Crystal	Space group	System	Functional	Result	measured
Ag2SnSeS2	Cmc21	-	an optimally tuned hybrid (PBE-based)	tuned share of exact exchange at short range 27.5 %; spread of the Wannier function that it's tuned on 2.07 Å²	-
Al₂ZnV	P4/mmm, tetragonal	-	r²SCAN	shear modulus 85 GPa; Young's modulus 203 GPa	-
CoFeB(101) surface	Fmmm, orthorhombic	-	r²SCAN	work function 4.40 eV	-
ZrGeTe₄	Cmc2₁, orthorhombic	-	Boltzmann equation in r²SCAN+rVV10	share of the lattice thermal conductivity that is tunnelling between modes at 300 K by the Boltzmann equation in r2SCAN 1.00 %; ratio of the best direction's lattice thermal conductivity to the worst's at 300 K by the Boltzmann equation in r2SCAN 7.23; lattice thermal conductivity in r2SCAN with dispersion forces at 300 K in the worst direction 1.03 W/(m K); mean width of the phonons, as a share of their frequency, in r2SCAN with dispersion forces at 300 K 1.4 %; mean lattice thermal conductivity at 300 K by the Boltzmann equation in r2SCAN 3.72 W/(m K)	-
LuTlS₂	R3̄m, rhombohedral	-	MPB, on r²SCAN+rVV10 with the gap of HSE06	least pitch of two waveguides at 1310 nm 1246 nm	-
Ag2HgGeS4	Pc	-	r²SCAN	density 5.53 g/cm³; energy above competing phases -9 meV/atom; cohesive energy 3.04 eV/atom	Ag2HgGeS4 (orthorhombic): density = 5.629 g/cm³ (calculated from X-ray cell)
Ti₅HfN₅	Cm, monoclinic	-	r²SCAN	density 6.85 g/cm³; energy above competing phases 20 meV/atom; cohesive energy 6.71 eV/atom; states at Fermi level 0.44 per eV per atom	-
InSc₃S₆	C2/c, monoclinic	temperature: 900, bands: hse06, carriers: holes, doping: 19	derived from AMSET without the carriers' screening of phonons (r²SCAN's bands fitted to HSE06's, with spin-orbit coupling), and from the phonons' Boltzmann equation (r²SCAN)	peak figure of merit with holes at 900 K for the lattice scaled from 300 K 0.559	-
A15 V₃Sb	-	-	r²SCAN, with independent particles	film's extinction coefficient k at 248 nm 1.92; film's refractive index n at 248 nm 1.84	-
ZnIn5S8	F-43m	-	r²SCAN	bulk modulus 69 GPa	-
ScHf5Si4	P4/m	(211) surface	r²SCAN	surface energy 2.00 J/m²	-
Zr5Si3	I4/mcm	(112) surface	r²SCAN	surface energy 1.92 J/m²	-
CsNO₃	Pmmn, orthorhombic	-	HSE	calculated least direct gap 5.23 eV; calculated band gap with spin-orbit coupling 5.23 eV	-
PdP₃	Im3̄, cubic	-	r²SCAN	phonon-limited resistivity at 300 K 92.1 μΩ cm	-
Pt₂CsS₃	R3̄m, rhombohedral	-	r²SCAN	density 6.59 g/cm³; energy above competing phases -57 meV/atom; cohesive energy 4.32 eV/atom	-
double perovskite CuSr₂TeO₆	-	-	HSE	highest vibration at Γ, without the longitudinal shift, in HSE06 761 cm⁻¹; strength of the strongest infrared line in HSE06 1938 km/mol per formula unit; strength per volume of all the infrared lines in HSE06 53.10 km/mol per Å³; share of the strongest infrared line in the strength of all, in HSE06 29 %	highest zone-centre phonon = 750.6 cm⁻¹ (polycrystal, 295 K, Raman)